Calculated properties

Task: estimate the DFT-r2SCAN result for LaNi₄B [P6/mmm, No. 191].
Answer: magnetic moment 0.00 μ_B/atom

Q: What does DFT-r2SCAN give for Sr₃Ru₄O₁₆ [P4̄, No. 81]?
A: The volume is 15.4 Å^3/atom.

Task: estimate the r²SCAN+rVV10 result for the Li₃Sb(OH)₆F₂ (112̄0) surface [R3̄m, No. 166].
Answer: surface formation energy 0.57 J/m²

Task: estimate the DFT-r2SCAN result for KSn₂Ge₃ [R3̄m, No. 166].
Answer: D_calc 4.43 g/cm3, E_coh 3.20 eV per atom and density of states at the Fermi level 0.318 per eV per atom

Q: What does DFT-r2SCAN give for the (001) surface of Sr2Pd2Pt [Immm]?
A: The surface formation energy is 0.75 J/m².

Q: What does DFT-HSE06 give for Zn4AsS2Cl [I-4]?
A: The volume is 21.8 Å^3/atom.

Task: estimate the DFT-r2SCAN result for HfPSe [P4/nmm, No. 129].
Answer: volume 20.1 Å^3/atom

Task: estimate the r²SCAN+rVV10 result for the Ba₃SrTe₂Se₂ (011̄8) surface [R3̄m, No. 166].
Answer: surface formation energy 0.39 J/m²

Q: What does r²SCAN+U give for AlTiO₃ [C2, No. 5]?
A: The calculated energy band gap is 1.30 eV.

Task: estimate the DFT-r2SCAN result for Ca₃MgO₄ [Pm3̄m, No. 221].
Answer: elastic shear modulus 88 GPa and Young's modulus E 215 GPa

Task: estimate the DFT-r2SCAN result for Ag₃Ga₂Te₅ [C2, No. 5].
Answer: volume 30.7 Å^3/atom

Q: What does DFT-r2SCAN give for Hf3Zn5 [R-3m]?
A: The maximum magnetic moment on an individual atom is 0.60 μ_B, the μ_0M_s is 0.22 T, the absolute DOS spin polarization at EF is 11 % and the energy change from FM to the most stable non-FM ordering is 22 meV per magnetic atom.

Q: What does DFT-r2SCAN give for Co₃NiSi₈ [Pm3̄m, No. 221]?
A: The volume is 12.6 Å^3/atom.

Task: estimate the r²SCAN+rVV10 result for the (010) surface of Hg2GeTe2Se2 [C2].
Answer: surface formation energy 0.34 J/m²

Q: What does r²SCAN+rVV10 give for Ag₂MgSn₂Cl₈ [Pnn2, No. 34]?
A: The ΔEf is -1.23 eV per atom.

Task: estimate the the study of a defect (r²SCAN+rVV10, against HSE06's band edges) result for a germanium-on-thallium substitution in Mg₂TlSn₂As₅ [C222, No. 21].
Answer: E_form (mid-gap Fermi level, growth conditions favoring the defect) -0.41 eV

Task: estimate the DFT-PBEsol result for Na7O2(PO4) [Pna21].
Answer: D_calc 2.51 g/cm3

Task: estimate the DFT-HSE06 result for SrCu₂O₄ [I4₁/amd, No. 141].
Answer: calculated Eg (direct) 3.06 eV, D_calc 4.74 g/cm3 and E_compound − E_competing phases 12 meV/atom

Q: What does DFT-HSE06 give for LiGeSe₂ [P2₁/c, No. 14]?
A: The calculated Eg (direct) is 2.34 eV and the calculated Eg^SOC is 2.24 eV.
In experiments on LiGeSe2 (P-1), the band gap is 2.08 eV (UV-visible-NIR diffuse reflectance).

Task: estimate the DFT-r2SCAN result for Nd₂PmPa₃O₁₂ [Fddd, No. 70].
Answer: volume 13.6 Å^3/atom

Q: What does DFT-r2SCAN give for SrErPt4 [F-43m]?
A: The volume is 19.1 Å^3/atom.

Q: What does r²SCAN+rVV10, with faces that a learned potential relaxed and DFT didn't give for chalcopyrite AuInTe₂ (face: (0 0 1))?
A: The energy of formation of a 5 nm nanocrystal based on surface slabs optimised with an ML potential instead of DFT is -0.154 eV per atom.

Task: estimate the r²SCAN+rVV10 result for Tb₂NBr₃ [C2/m, No. 12].
Answer: D_calc 6.22 g/cm3 and E_compound − E_competing phases 10 meV/atom

Task: estimate the DFT-r2SCAN result for Fe₁₀Pt₁₇Al₃ [P2/m, No. 10].
Answer: magnetic moment 1.21 μ_B/atom